Calculated properties

Compound; Space group; Case; Functional; Remark; Result; measured
O5 Si2 Zn1; #58; -; r²SCAN; -; theoretical minimum vertical gap between the valence and conduction bands 3.48 eV; -
Pb1 Pd1 (11-22) surface; #194; -; r²SCAN; -; work function φ 4.1 eV; -
silicon(IV) oxide; #15; -; HSE06; -; theoretical minimum vertical gap between the valence and conduction bands 7.78 eV; SiO2 (P42/mnm): optical gap 8.75 eV (single crystal, 290 K, optical absorption threshold)
moly disulfide; #194; -; r2SCAN+rVV10, quasi-harmonic to first order; relaxed again to a volume 9% larger than its try's; "αV/3 at 300 K (r2SCAN) 7.4 ×10⁻⁶ K⁻¹; average linear thermal expansion coefficient from 300 to 1000 K calculated with r2SCAN 8.0 ×10⁻⁶ K⁻¹; thermodynamic Gruneisen parameter γth at T = 300 K from the r2SCAN meta-GGA 0.45; isochoric temperature derivative of pressure at 300 K from r2SCAN 0.86 MPa/K; αa (300 K, r2SCAN) 6.1 ×10⁻⁶ K⁻¹; αb (300 K, r2SCAN) 6.1 ×10⁻⁶ K⁻¹"; linear thermal expansion coefficient 5.84 10⁻⁶/K (hexagonal, polycrystal, 300 to 810 K, pellet, 95% dense), linear thermal expansion coefficient 1.9 10⁻⁶/K (hexagonal, in the basal plane, 300 to 1000 K)
Co1 Hf2 Nb5; #123; -; r²SCAN; -; volume 18 Å^3/atom; -
P3 S4 Y8; #12; -; r2SCAN, with independent particles; -; "imaginary part of the film's refractive index at 365 nm 1.23; film refractive index at 365 nm 2.33"; -
Cu3 Na1 S3; #194; -; r²SCAN; -; "minimum principal-axis plasma energy ħω_p,min 1.20 eV; principal plasma energy ratio ħω_p,mid/ħω_p,max 1; solar absorptance of a flat surface 48 %; localized surface plasmon resonance quality factor −ε1/ε2 at 1064 nm 1.91; R(1064 nm) 77 %; reflectance contrast between polarisations at 1064 nm 45 points"; -
Ca1 Ge1 O5 Zr1; #15; -; the Bethe-Salpeter equation (on r2SCAN's bands); -; "lowest singlet exciton binding energy from the Bethe–Salpeter equation 0.710 eV; energy separation from S1 to the first bright excitonic state 0.000 meV; energy of the first non-dark singlet exciton relative to the lowest singlet 0.000 meV; total oscillator strength of the lowest bright exciton 0.15 per nm³; first bright exciton's oscillator strength in its most strongly absorbed polarisation 0.5 per nm³; singlet–triplet exchange splitting of the lowest exciton 96.6 meV"; -
Be5 Cu2 Ni5 Zn2; #25; -; r²SCAN; -; "density ρ 7.26 g/cm³; energy relative to competing phases 21 meV per atom; cohesion energy 4.11 eV per atom; DOS at EF 0.32 per eV per atom"; -
delafossite CuRhO2; -; -; r2SCANh; -; theoretical bandgap energy 1.9 eV; band gap 1.9 eV (3-layer polytype, powder, absorption edge in diffuse reflectance)
Bi1 Pd1 Ti1 W7; #129; -; r2SCAN, with independent particles; -; "imaginary part of the film's refractive index at 365 nm 2.81; film refractive index at 365 nm 3.10"; -
Ca2 Ge1 La1 N1; #127; temperature: 300, bands: hse06, doping: 20; Boltzmann transport with scattering in proportion to the density of states (r2SCAN's bands fitted to HSE06's, with spin-orbit coupling); -; "thermopower at 300 K for electron doping of 10²⁰ cm⁻³ in the DOS scattering model -12 μV/K; p-type Seebeck coefficient S (10²⁰ cm⁻³, 300 K, DOS-proportional scattering) 28 μV/K"; -